DFT results

We ran DFT-LDA on HfTaNb2N4 in P2/m (at 5 GPa) and found that its volume is 10.4 Å³/atom. When ordered Al0.25In0.75P in P-43m is calculated with PET-OMat-S (machine-learned potential), the volume is 24.9 Å³/atom. We ran AM05 on cubic Laves phase NaPt2 and found that its volume is 17.4 Å³/atom. In the lab, it shows a volume of 17.45 Å³/atom (diffraction). We ran MACE-MPA-0+D3(BJ) (machine-learned potential) on beta-InSe in P63/mmc and found that its volume is 30.4 Å³/atom. When La2Ru3Pt3B4 in P6/mmm (-1% biaxial strain in the (10-10) plane) is calculated with DFT (PBEsol), the volume is 13.6 Å³/atom. When AuAg2Cl3 in Cmcm is calculated with SevenNet-0 (machine-learned potential) (remark: doubtful: it relaxed to a cell whose proportions differ from the given one's by over 8%), the volume is 23.3 Å³/atom. We ran DFT (PBEsol) on Ca2Y2CSb2 in P-6m2 and found that its volume is 28.2 Å³/atom. We ran DFT (PBE) on Nb2Mn4FeCo in P1 and found that its volume is 13.1 Å³/atom. When KLaTi2O6 in Amm2 is calculated with AM05, the volume is 11.9 Å³/atom. We ran DFT-LDA on CrBr2 in P-1 and found that its volume is 24.1 Å³/atom. We ran DFT (PBE) on ordered InGa0.5Al0.5O3 in Cm and found that its volume is 12.2 Å³/atom. When KFeCl3 in Pnma is calculated with MACE-MPA-0 (machine-learned potential), the volume is 25.1 Å³/atom. Measurements on it find a volume of 23.71 Å³/atom (diffraction). We ran DFT-LDA on Ir3AlPb2I2 in Imm2 and found that its volume is 23.3 Å³/atom. We ran r2SCAN meta-GGA on β-tin Si (+1.2% uniaxial strain along [110]) and found that its volume is 15.3 Å³/atom. In the lab, unstrained Si (Fd-3m) shows a volume of 20.02 Å³/atom (298 K, diffraction). When AlRu in R-3m is calculated with DFT (PBE), the volume is 14.3 Å³/atom. When AlRu (Pm-3m) is measured, the volume is 13.39 Å³/atom (diffraction). When Ba2ZrSnO6 in Fm-3m (at 6 GPa) is calculated with PET-OMat-S (machine-learned potential), the volume is 14.4 Å³/atom. We ran r2SCAN meta-GGA on ZrAlInC in P-6m2 and found that its volume is 16.8 Å³/atom. We ran DFT (PBEsol) on ordered Ge0.5SiSn0.5C in P3m1 (+1.2% biaxial strain in the (0001) plane) and found that its volume is 15.7 Å³/atom. We ran MACE-MPA-0+D3(BJ) (machine-learned potential) on cubic perovskite AlLaO3 (+2% uniaxial strain along [110]) and found that its volume is 11.0 Å³/atom. Experiment gives unstrained AlLaO3 (Pm-3m) a volume of 11.08 Å³/atom (diffraction). We ran MACE-MPA-0 (machine-learned potential) on KBiS2 in R-3m and found that its volume is 27.9 Å³/atom. In the lab, it shows a volume of 27.18 Å³/atom (293 K, diffraction). When Cd2C in Fm-3m is calculated with AM05, the volume is 16.2 Å³/atom. When ordered MgSe0.25Te0.75 in Cm (-1.5% biaxial strain in the (001) plane) is calculated with PET-OMAD-S (machine-learned potential), the volume is 31.0 Å³/atom. We ran DFT (PBEsol) on CdGeNAs in P3m1 (at 2 GPa) and found that its volume is 18.9 Å³/atom. We ran DFT (PBE) on FeCoPtNi in Pmmm and found that its volume is 12.5 Å³/atom.